Simulation summary

K₂NbRuO₆ (space group Fm-3m), neutral missing O atom (VO), 30-atom simulation cell
functional: rMS-RPBEl
D(E) averaged from about 0.4 eV below to about 0.4 eV above EF: 0.451 states/eV per atom

Na₂AgSbBr₆ (space group R3), substitutional S impurity at the Br site (SBr) (site 1 of 2), 1 in every 24 substituted
functional: hybrid DFT (HSE06)
remark: doubtful: it includes the strain energy of another functional's geometry
ΔE_sub: 2.14 eV

ZrTiGe (space group P-62m)
functional: AM05
D(E) averaged from about 0.4 eV below to about 0.4 eV above EF: 0.805 states/eV per atom

CaNi₈ (space group I4/mmm), neutral interstitial H atom (Hᵢ), 27-atom simulation cell
functional: r²SCAN+rVV10
D(E) averaged from about 0.4 eV below to about 0.4 eV above EF: 1.040 states/eV per atom
near-EF spin polarization: -72.40 %
M_tot per cell: 13.92 μB
maximum local spin moment: 0.709 μB

Sc₅Pd₂Au (space group I4/mcm), substitutional Hf impurity at the Sc site (HfSc) (12-fold site), 1 in every 20 substituted
functional: HSE12s
D(E) averaged from about 0.4 eV below to about 0.4 eV above EF: 0.762 states/eV per atom

InAlSe₃, substitutional As impurity at the Se site (AsSe) (next to 3 Al) in a sheet, 8.33% As-doped
functional: DFT (LDA)
remark: doubtful: the moment doesn't fit the electron count, so bands are partly filled on this k-mesh
M_tot per cell: 0.778 μB
maximum local spin moment: 0.062 μB

LiMnO₂ (lithium manganese(III) oxide) (space group Fddd), neutral native O interstitial (Oᵢ), 32-atom supercell, referenced to the pure elements
functional: DFT-PBEsol
formation energy E_f: 1.87 eV

VMo2, (010) film, about 11 Å thick ({110} on the underlying cubic axes), with Nb for the outermost V
functional: rMS-RPBEl
calculated VBM–CBM gap: 0.00 eV

CaHgSn (space group P63mc)
functional: r²SCAN+SOC
remark: doubtful: it includes the strain energy of another functional's geometry
ΔHf: -0.65 eV/atom

ZrTiGe2O8 (space group P2), Al substituting for Ge (site 1 of 2), 1 in 4
functional: DFT-PBEsol
remark: doubtful: the moment doesn't fit the electron count, so bands are partly filled on this k-mesh
M_tot per cell: 0.896 μB
maximum local spin moment: 0.087 μB

Zr₂MoAu (space group P4/mmm), (110) slab, 7.2 Å thick layer
functional: DFT (r2SCAN)
calculated VBM–CBM gap: 0.00 eV

Sc2VAsO8 (space group I-4m2)
functional: PET-MAD-S 1.6 (machine-learned potential)
polycrystalline transverse sound velocity: 3.946 km/s
Debye characteristic temperature from elastic data: 580.0 K

CaLaCo4P4 (space group P4/mmm)
functional: SevenNet-0 (machine-learned potential)
incompressibility: 89 GPa

La3Cu2Sn2 (space group Immm), (100) surface, 8.8 Å film
functional: DFT (r2SCAN)
calculated VBM–CBM gap: 0.00 eV

Cu₂CrS₄ (space group I-42m), freestanding sheet, layer count 2
functional: hybrid DFT (HSE06)
calculated VBM–CBM gap: 1.23 eV

RbKAu₂S₂ (space group Amm2), substitutional As impurity at the S site (AsS) (6-fold site), 1 in every 8 substituted
functional: hybrid DFT (HSE06)
cell parameter a: 6.978 Å
length of lattice vector b: 6.606 Å
c-axis length: 8.027 Å
mean dopant-site bond length (CN = 2): 2.406 Å
relative variation of the volume per atom: 1.230 %

YBiO3 (space group C2/c), Zr substituting for Bi, 1 in 8
functional: DFT-PBEsol
calculated maximum gap around the Fermi energy: 2.002 eV
calculated HOMO-LUMO gap: 0.000 eV
experiment: YBiO3 (defective fluorite-type cubic, Fm-3m): smallest direct gap 3.6 eV (film, spectroscopic ellipsometry and optical transmission)

HfZrVS6 (space group P312), sheet, 1 layer
functional: rVV10
magnetization M: 0.11 Bohr magnetons per atom

CoPtF₆ (space group P-31c), neutral native Co interstitial (Coᵢ), 48-atom supercell, referenced to the pure elements
functional: DFT (r2SCAN)
remark: doubtful
formation energy E_f: 0.69 eV

GeSiO4 (space group I41md)
functional: DFT-PBEsol
cell parameter a: 6.096 Å
c-axis length: 5.576 Å
ρ: 5.280 g/cc
mean nearest-neighbour distance: 1.791 Å
average nearest-neighbor distance around Si (CN = 6): 1.805 Å

Rb₂CuAuCl₂Br₄ (space group I4/mmm)
functional: PET-MAD-S 1.6 (machine-learned potential)
remark: without LO-TO splitting
maximum zone-center phonon frequency (no LO-TO splitting): 385 1/cm

CaYPd₄Al₂ (space group P-6m2), (11-20) slab, 8.6 Å thick layer
functional: HSE12s
remark: doubtful: it includes the strain energy of another functional's geometry
specific surface energy: 1.22 J/m^2

Sc3Pd2 (space group P4/mmm)
functional: SevenNet-0 (machine-learned potential)
remark: without LO-TO splitting
maximum zone-center phonon frequency (no LO-TO splitting): 184 1/cm

Mn3Ga (space group P63/mmc), (10-10) surface, 13.2 Å film
functional: DFT-PBEsol
remark: not the ground state; doubtful
mean nearest-neighbour distance: 2.463 Å
slab thickness d between the centres of the outermost atoms: 11.94 Å
shortest interatomic distance: 2.419 Å